Q: What does SevenNet-0 (machine-learned potential) give for K₃Ag₃Bi₂ (R3̄m)?
A: The E_f is -0.29 eV atom⁻¹.

Task: estimate the r²SCAN result for RbCrS₂ (R3m) (under biaxial strain of +1% in the (101̄0) plane).
Answer: average volume per atom 22.0 Å³/atom

Q: What does PET-OMat-S (machine-learned potential) give for Ti₂CuAl₉ (P3̄m1)?
A: The C44 is 41.72 GPa, the VRH Poisson's ratio is 0.285, the longitudinal wave speed cL in a polycrystal is 6.769 km/s, the speed of sound (shear waves, polycrystal) is 3.710 km/s and the Debye temperature (elastic) is 492.3 K.

Q: What does GGA-PBEsol give for Mg₅STe₄ (R3m)?
A: The Debye temperature (elastic) is 197.7 K.

Task: estimate the GGA-PBEsol result for Co₂PdSn₄ (R3̄m).
Answer: E_f -0.22 eV atom⁻¹

Task: estimate the BEEF-vdW result for Ba₂Zn₄AlGaSn₂ (Amm2) (remark: doubtful).
Answer: density of states within about 0.2 eV of the Fermi energy 0.401 states/eV per atom

Task: estimate the GGA-PBEsol result for Mg2Pb2SnS5 (R3m) (at 2 GPa) (remark: without LO-TO splitting).
Answer: highest phonon wavenumber at q = 0 (without LO–TO splitting) 324 cm⁻¹

Q: What does WC give for Sr₃SSe₂ (P3̄m1) (uniaxially strained by -0.5% along [11̄00])?
A: The computed bandgap is 2.12 eV.

Task: estimate the vdW-DF-cx result for Ba₂CaSb₂ (P3̄m1).
Answer: Debye temperature (elastic) 124.7 K

Task: estimate the HSE06+D3(BJ) result for CaS₂O₆ (R3).
Answer: average volume per atom 16.6 Å³/atom

Q: What does HSE give for BaAu₃Si (R3m)?
A: The density of states within about 0.2 eV of the Fermi energy is 0.268 states/eV per atom.

Q: What does GGA-PBEsol give for TiSnTe₄ (I4̄)?
A: The C44 is 9.76 GPa, the VRH Poisson's ratio is 0.316, the longitudinal wave speed cL in a polycrystal is 2.160 km/s, the speed of sound (shear waves, polycrystal) is 1.121 km/s and the Debye temperature (elastic) is 115.5 K.

Task: estimate the QSGW result for CdI2-type hafnium disulphide (uniaxially strained by -4.5% along [112̄0]).
Answer: computed direct band gap 2.797 eV

Task: estimate the GGA-PBEsol result for L12 NiAu3 (Pm-3m).
Answer: average volume per atom 15.4 Å³/atom

Q: What does HISS give for h-boron nitride (P6₃/mmc) (under +3% shear between [112̄0] and [11̄00])?
A: The computed direct band gap is 6.659 eV.
Experiment gives BN (hexagonal (layered), P63/mmc) a smallest direct gap of 6.42 eV (film, 300 K, photocurrent excitation spectroscopy).

Task: estimate the MS-PBEl result for Pt4AgTi3Cu2 (Pmmm) (remark: doubtful: it includes the strain energy of another functional's geometry).
Answer: E_f -0.61 eV atom⁻¹

Q: What does AM05 give for GaS (Pnnm)?
A: The mean high-frequency relative permittivity is 6.939 and the long-wavelength refractive index n∞ averaged over polarisation directions is 2.634.
Measurements on GaS (P63/mmc) find a refractive index of 2.715 (at 633 nm). Measurements on GaS (hexagonal, P63/mmc) find an electronic permittivity of 5.3 (along c).

Q: What does PET-OMat-S (machine-learned potential) give for In2Ga5P3Bi4 (R3m) (remark: without LO-TO splitting)?
A: The highest phonon wavenumber at q = 0 (without LO–TO splitting) is 330 cm⁻¹.

Task: estimate the r²SCAN+D3(BJ) result for H3SBr (R3m) (+3% uniaxial strain along [1-100]) (remark: without LO-TO splitting).
Answer: highest phonon wavenumber at q = 0 (without LO–TO splitting) 2172 cm⁻¹

Task: estimate the PET-MAD-S 1.6 (machine-learned potential) result for LaYAuGe (Amm2).
Answer: bulk elastic modulus 66 GPa

Q: What does r²SCAN give for Ba₄CaTe₅ (I4/mmm) (same cell size and shape as Sr₄CaTe₅) (remark: without LO-TO splitting)?
A: The highest phonon wavenumber at q = 0 (without LO–TO splitting) is 200 cm⁻¹.

Task: estimate the r²SCAN result for anatase (titania) (under +4.5% shear between [001] and [100]).
Answer: computed direct band gap 2.871 eV
Experiment gives unstrained TiO2 (anatase, I41/amd) a smallest direct gap of 3.5 eV.

Q: What does r²SCAN give for HfNb (P2₁/m) (remark: doubtful)?
A: The λ is 2.281 and the conduction-electron mean free path at 300 K is 1.038 nm.

Q: What does r²SCAN give for NaSr2AcTe2Se2 (P2/m) (+3% uniaxial strain along [010], other dimensions held)?
A: The static dielectric constant is 15.1.